r²SCAN run on Fr4AgBr3 (#65) finished: volume = 53.2 Å^3/atom
r²SCAN run on GaAl3N2P2 (#6), +1.5% strain applied along the [001] axis finished: volume = 15.0 Å^3/atom
rVV10 run on Al4TeSe2S (#6) finished: volume = 26.7 Å^3/atom
PBEsol run on AlBN2 (#160), -1.5% strain applied along the [0001] axis finished: volume = 8.1 Å^3/atom
PBEsol run on ZnSiN2 (#160), at a pressure of 10 GPa finished: volume = 9.9 Å^3/atom
HSE06 run on Ba2Ir2RhAuB4 (C222) finished: volume = 17.7 Å^3/atom
N12 run on Hf3Nb5Ru4 (I4/mmm) finished: volume = 16.9 Å^3/atom
MACE-MPA-0 (machine-learned potential) run on LuNi4Au (#216) finished: volume = 13.8 Å^3/atom
HSE06 run on L12 Ni3Fe, +2.4% biaxial strain parallel to (001) finished: volume = 11.5 Å^3/atom; vs experiment: unstrained Ni3Fe (Pm-3m): volume 11.14 Å³/atom (diffraction)
r2SCAN+SOC run on beta-PbO2 (P42/mnm), +1.5% biaxial strain in the (110) plane finished: volume = 14.4 Å^3/atom; vs experiment: unstrained PbO2 (P42/mnm): volume 13.87 Å³/atom (diffraction)
PET-MAD-S 1.6 (machine-learned potential) run on TaMo3 (P4/nmm) finished: volume = 16.3 Å^3/atom
PBEsol run on Ge3Si7 (#44), +1% strain applied along the [010] axis finished: volume = 20.9 Å^3/atom